Simulation summary

compound & symmetry & system & theory & remark & result & lab value \\
\hline
Na2Ta4O11 & R-3c & on the r2SCAN structure & LAK & - & calculated E$_{gap}$ 4.25 eV & band gap = 4.3 eV (powder) \\
KYbSiS$_4$ & P2$_1$, no. 4 & - & revPBE & in its own antiferromagnetic order & magnetic moment per atom 0.00 μB/atom & - \\
tetragonal TlS & I4/mcm & - & DFT-PBEsol & - & formation energy per atom -0.21 eV/atom & formation enthalpy = -52.72 kJ/mol (298 K) \\
Heusler Co$_2$FeGe & Fm$\bar{3}$m, no. 225 & - & PBE0 & - & volume 11.7 Å3/atom & - \\
Ba$_2$Cu$_3$O$_4$Cl$_2$ & I4/mmm, no. 139 & - & r2SCAN+D3 & - & spin magnetic moment of Cu 0.63 μ_B & ordered moment = 0.58 μB (for Cu, 5 K, neutron powder diffraction) \\
Pd$_2$Ga & Pnma, no. 62 & - & MS2 & - & formation energy per atom -0.67 eV/atom & formation enthalpy = -193.2 kJ/mol (powder, direct synthesis calorimetry) \\
scheelite-type calcium molybdate & I4$_1$/a, no. 88 & - & r2SCAN+rVV10 & - & lattice constant a 5.203 Å; unit-cell parameter c 11.302 Å & a = 5.226, c = 11.43 Å (scheelite, 298 K, X-ray diffraction) \\
marcasite-type chromium diantimonide & - & - & BLYP & - & spin magnetic moment of Cr 2.72 μ_B & ordered moment = 1.94 μB (for Cr, by neutron diffraction) \\
niobium pentabromide & P$\bar{1}$, no. 2 & on the r2SCAN+rVV10 structure & QSGW with the vertex & - & calculated smallest direct gap 3.34 eV & - \\
chalcopyrite cadmium tin arsenide & - & - & r2SCAN+D4 & - & formation energy per atom -0.19 eV/atom & formation enthalpy = -0.157 eV/atom \\
sulvanite-type copper niobium selenide & - & on the r2SCAN structure & HSE06 with spin-orbit coupling & - & calculated smallest direct gap 2.71 eV & smallest direct gap = 2.45 eV (powder, optical absorption) \\
tetragonal zinc fluoride & - & - & B3LYP & - & lattice constant a 4.772 Å; unit-cell parameter c 3.162 Å & a = 4.703, c = 3.134 Å (rutile) \\
LaAu$_2$Ge$_2$ & I4/mmm, no. 139 & - & AM05 & - & lattice constant a 4.413 Å; unit-cell parameter c 10.444 Å & a = 4.422, c = 10.45 Å (ThCr2Si2-type tetragonal, 300 K, powder XRD) \\
Ca$_{10}$Ge$_{16}$B$_6$O$_{51}$ & Pba2, no. 32 & - & rev-vdW-DF2 & - & lattice constant a 15.173 Å; lattice parameter b 26.469 Å; unit-cell parameter c 4.744 Å & - \\
CuSe$_3$Br & Pmna, no. 53 & - & r2SCAN+rVV10, Reuss's bound, as under hydrostatic pressure & - & B$_0$ 18 GPa & - \\
half-Heusler TiNiSn & F-43m & - & r2SCAN+D3 & - & formation energy per atom -0.59 eV/atom & - \\